First-principles data

Calculations on Cu(NO₃)₂ (P-1, #2) with r2SCAN+rVV10 yield a maximum magnetic moment on an individual atom of 0.65 μB, a saturation magnetisation μ_0M_s of 0.00 T and an energy gain of the FM state over the most stable alternative spin configuration of -29 meV per magnetic atom.

With r2SCAN meta-GGA, we obtain for Ni₂Pd₄CuZn (P4/mmm, #123) a maximum magnetic moment on an individual atom of 1.10 μB, a saturation magnetisation μ_0M_s of 0.00 T, a spin polarization ratio at the Fermi energy (absolute value) of 0.0 % and an energy gain of the FM state over the most stable alternative spin configuration of -15 meV per magnetic atom.

With r2SCAN meta-GGA, we obtain for Na₃ScMoO₅ (C2/m, #12) a maximum magnetic moment on an individual atom of 1.03 μB, a saturation magnetisation μ_0M_s of 0.00 T and an energy gain of the FM state over the most stable alternative spin configuration of -22 meV per magnetic atom.

Calculations on Ag₂MnCl₄ (P-42m, #111) with r2SCAN+U+rVV10 yield a maximum magnetic moment on an individual atom of 4.34 μB, a saturation magnetisation μ_0M_s of 0.00 T and an energy gain of the FM state over the most stable alternative spin configuration of -1 meV per magnetic atom.

With r2SCAN+U, we obtain for Ni3(SeO3)3·H2O (P-1) (remark: the magnetic order is undecided) a maximum magnetic moment on an individual atom of 1.72 μB, a saturation magnetisation μ_0M_s of 0.00 T and an energy gain of the FM state over the most stable alternative spin configuration of -8 meV per magnetic atom. When Ni3(SeO3)3·H2O (P-1) is measured, the ordered moment is 2.3 μB (triclinic selenite hydrate, for Ni, 2 K, neutron powder diffraction).

With r2SCAN meta-GGA, we obtain for HfMnP (P-62m, #189) (remark: the magnetic order is undecided) a maximum magnetic moment on an individual atom of 2.60 μB, a saturation magnetisation μ_0M_s of 0.00 T, a spin polarization ratio at the Fermi energy (absolute value) of 0.0 % and an energy gain of the FM state over the most stable alternative spin configuration of -95 meV per magnetic atom. Experiment gives HfMnP (orthorhombic TiNiSi-type, Pnma) a saturation moment per atom of 0.6667 μB (2 K, magnetometry).

Calculations on MnFe₄Si₃ (Cmcm, #63) with r2SCAN meta-GGA (remark: the magnetic order is undecided) yield a maximum magnetic moment on an individual atom of 3.33 μB, a saturation magnetisation μ_0M_s of 0.00 T, a spin polarization ratio at the Fermi energy (absolute value) of 0.0 % and an energy gain of the FM state over the most stable alternative spin configuration of -2 meV per magnetic atom. In experiments on MnFe4Si3 (alloy, P63/mcm), the saturation moment per atom is 0.9523 μB (20 K, vibrating-sample magnetometry).

Calculations on CsMoF4 (Pmna) with DFT (PBE) yield a maximum magnetic moment on an individual atom of 1.61 μB, a saturation magnetisation μ_0M_s of 0.00 T and an energy gain of the FM state over the most stable alternative spin configuration of -75 meV per magnetic atom.